DFT results

Compound & Symmetry & System & Method & Remark & Result & expt. \\
\hline
LaInN$_{2}$ & P4/mmm & at p = 3 GPa & WC & - & DOS within ~0.2 eV of E$_{F}$ 0.330 states/eV per atom; average Fermi velocity 3.048 10⁵ m/s & - \\
Al$_{2}$AsSb & P$\bar{4}$m2 & - & r²SCAN & - & bulk modulus B$_{0}$ 65 GPa & - \\
W$_{3}$MoS$_{8}$ & P$\bar{6}$m2 & -4.5% (0001) biaxial strain & PBE0@PBE & - & calculated energy gap 2.11 eV & Mo0.25W0.75S2 (alloy, P63/mmc): optical gap 1.9 eV (1 layer, reflectance contrast at room temperature) \\
rock-salt NdS & - & - & AM05+SOC & - & total magnetic moment per atom 1.82 μB/atom & - \\
BaCaPb2O6 & P4/mmm & - & GGA-PBEsol & - & ρ$_{calc}$ 7.477 g/cm³; mean NN distance 2.283 Å; a-axis length 4.244 Å; length of lattice vector c 8.479 Å; mean distance d$_{avg}$ of the 6 nearest atoms from the Pb site 2.122 Å & - \\
As$_{4}$P$_{3}$Br$_{3}$ & - & 2D form, uniaxial strain ε$_{xx}$ = -2.4%, x ∥ shortest lattice vector & GGA-PBEsol & doubtful & IP 5.40 eV & - \\
ZnSiO$_{3}$ & Ibam & - & rigid-ion Morse (force field) & - & volume 14.1 Å³/atom & ZnSiO3 (C2/c): volume 11.05 Å³/atom (diffraction) \\
Ag$_{3}$Zn & R$\bar{3}$m & - & GGA-PBEsol & - & bulk modulus B$_{0}$ 116 GPa & - \\
Ba$_{2}$LaFe$_{3}$O$_{9}$ & P$\bar{3}$m1 & - & DFT-LDA & - & volume 11.2 Å³/atom & - \\
PbAl$_{2}$ZrO$_{6}$ & R32 & - & DFT-LDA & - & effective mass of electrons 1.27 m_0 & - \\
InBP$_{2}$ & P$\bar{4}$m2 & - & PBEsol+D3(BJ) & - & ΔE$_{f}$ 0.05 eV per atom & - \\
CuZnO$_{2}$ & P3m1 & - & GGA-PBE & - & calculated energy gap 0.00 eV & - \\